First-principles data

Measurements on VMgLiO4 (Cmcm) find a band gap of 3.43 eV (powder, UV-Vis diffuse reflectance).
Q: What does MS1 give for VMgLiO4 in Cmcm, No. 63?
A: The calculated smallest valence-to-conduction band gap at the same k-point is 3.827 eV.

Q: What does B3PW91 give for ordered Ga0.5In0.5S in R3m, No. 160 (keeping the ScInS2 lattice) (remark: doubtful: a control may not isolate what it is meant to, or may not be quite as described)?
A: The calculated smallest valence-to-conduction band gap at the same k-point is 1.948 eV.

Q: What does r2SCAN+D3(BJ) give for ZrHf2S2Se4 in C2/m, No. 12 ((001) plane strained biaxially by -2%)?
A: The calculated smallest valence-to-conduction band gap at the same k-point is 0.883 eV.

Task: estimate the HSE result for K2RbH2F in I4/mmm, No. 139 (+1.5% biaxial strain in (001), no Poisson relaxation).
Answer: calculated smallest valence-to-conduction band gap at the same k-point 4.917 eV

Q: What does QSGW give for BaYSe2F in P4/mmm?
A: The calculated smallest valence-to-conduction band gap at the same k-point is 3.663 eV.

Task: estimate the r2SCAN+D3(BJ)-ATM result for Sr4Sb2O in I4mm, No. 107 ((001) plane strained biaxially by -1.2%).
Answer: calculated smallest valence-to-conduction band gap at the same k-point 1.438 eV

Task: estimate the r2SCAN+D3(BJ) result for La2NaC3O9F in P-6m2, No. 187.
Answer: calculated smallest valence-to-conduction band gap at the same k-point 4.327 eV

Q: What does DD-r2SCANH give for BaGe2F6 in Immm?
A: The calculated smallest valence-to-conduction band gap at the same k-point is 6.751 eV.

Q: What does GGA-PBEsol give for Be2SrP2 in I4/mmm, No. 139?
A: The calculated smallest valence-to-conduction band gap at the same k-point is 0.670 eV.

Task: estimate the HSE result for hexagonal Ge2Bi2Te5 in P-3m1.
Answer: calculated smallest valence-to-conduction band gap at the same k-point 1.089 eV

Q: What does HSE give for Si2SnGe in Cc (+1% uniaxial strain along [001])?
A: The calculated smallest valence-to-conduction band gap at the same k-point is 1.073 eV, the strain energy Es is 0.977 meV per atom and the uniaxial stress (+ tensile, − compressive) is 1.307 GPa.

When unstrained VLuO4 (I41/amd) is measured, the band gap is 3.76 eV (optical absorption).
Task: estimate the TPSSh result for scheelite-type VLuO4 (+2.4% biaxial strain in (110), no Poisson relaxation).
Answer: calculated smallest valence-to-conduction band gap at the same k-point 3.498 eV

Task: estimate the GGA-PBEsol result for Cd3Be2Se5 in R3m, No. 160.
Answer: calculated smallest valence-to-conduction band gap at the same k-point 0.853 eV

Task: estimate the HSE03 result for Sr2PI in P-3m1.
Answer: calculated smallest valence-to-conduction band gap at the same k-point 2.074 eV

Task: estimate the B3PW91 result for ordered Mg0.25Cd0.75Te in P3m1, No. 156.
Answer: calculated smallest valence-to-conduction band gap at the same k-point 2.105 eV

Task: estimate the HSE result for SnBa2O4 in Pbam, No. 55.
Answer: calculated smallest valence-to-conduction band gap at the same k-point 4.029 eV